Simulation summary

compound; symmetry; system; experiment; method; calculated electronic band gap [eV]
spinel CdIn2O4; Fd-3m; -; -; LDA; 0.93
Mg3Nb2O8; C2/m; -1.5% uniaxial strain along [001]; -; r2SCAN; 4.84
Ca3WO6; C2/m; -; Ca3WO6 (P21/c): band gap 3.6 eV (powder, diffuse reflectance); HSE06; 4.65
RbBeCl3; Cmc21, orthorhombic; +2.4% [001] uniaxial strain; -; r2SCAN; 6.05
WReSSe3; Pmn21; -; -; HSE06; 0.00
TiSnO4; I41md, tetragonal; -; -; MS-B86bl; 2.09
Zr2TaNbO8F2; P2, monoclinic; +2.25% (001) biaxial strain, out-of-plane dimension fixed; -; HSE06; 4.85
Au2CuSn; P4/mmm; -; -; PBEsol; 0.00